Simulation summary

Q: What does DFT-PBEsol give for the (1 0 0) surface of Mo₂W₂Ta (C2/m) (d_slab = 12.9 Å)?
A: The DOS within ~0.2 eV of E_F is 0.690 states/eV per atom.

Task: estimate the optB86b-vdW result for a neutral Si-on-C antisite (site 3 of 3) in GeSi3C3Sn (P3m1) (32-atom cell, from the pure elements) (remark: doubtful: it includes the strain energy of another functional's geometry).
Answer: defect formation enthalpy ΔH_f 1.71 eV

Task: estimate the SevenNet-l3i5 (machine-learned potential) result for Va(O)⁰ (site 5 of 6) in Zn₂MgO₃ (P3m1) (pure-element reservoirs, 36-atom supercell).
Answer: defect formation enthalpy ΔH_f 4.01 eV

Task: estimate the PET-OMat-S+D3(BJ) (machine-learned potential) result for GaIn₃Se₃S (Cm).
Answer: formation enthalpy -0.51 eV atom⁻¹

Experiment gives Fe (Im-3m) an ordered moment of 2.2 μB (bcc, for Fe, 0 K, neutron diffraction).
Q: What does DFT-PBEsol give for ferrite (Fe)?
A: The DOS within ~0.2 eV of E_F is 0.978 states/eV per atom, the Fermi-surface average of v_F is 3.921 10⁵ m/s, the spin polarization near E_F is 44.97 % and the maximum local spin moment is 2.206 μB.

Q: What does DFT-PBEsol give for the (112̄0) surface of AlIn₂PSb₂ (P3m1) (d_slab = 6.5 Å)?
A: The ionization potential (IP) is 5.00 eV.

Task: estimate the rev-vdW-DF2 result for N substituting for C (next to 6 Nb) in Nb2TiC3 (P-3m1) (16.7% N).
Answer: DOS within ~0.4 eV of E_F 0.372 states/eV per atom

Task: estimate the PET-OMat-S (machine-learned potential) result for the (010) surface of Ni2GeSi (Pmc21) (11.5 Å film).
Answer: surface energy per unit area 1.79 J/m^2

Q: What does PET-OMAD-S (machine-learned potential) give for N(C)⁰ in Ti₂CN (R3̄m) (pure-element reservoirs, 32-atom supercell)?
A: The defect formation enthalpy ΔH_f is -2.16 eV.

Experimentally, the (001) surface of TiO2 (P42/mnm) has an ionisation energy of 7.36 eV (single crystal, (001) face, photoelectron spectroscopy).
Task: estimate the DFT-PBE result for the (0 0 1) surface of rutile TiO₂ (P4₂/mnm) (d_slab = 4.4 Å).
Answer: ionization potential (IP) 5.43 eV

Task: estimate the DFT-PBEsol result for the (112̄0) surface of Al₂Ga₂InSb₅ (R3m) (d_slab = 4.4 Å).
Answer: EA 3.80 eV

In the lab, AlN (P63mc) shows an ionisation energy of 9.5 eV (air-exposed epitaxial film, unchanged after sputter and anneal, synchrotron ARUPS).
Task: estimate the DFT (r2SCAN) result for the (10-10) surface of wurtzite AlN (P63mc) (10.8 Å film).
Answer: ionization potential (IP) 5.86 eV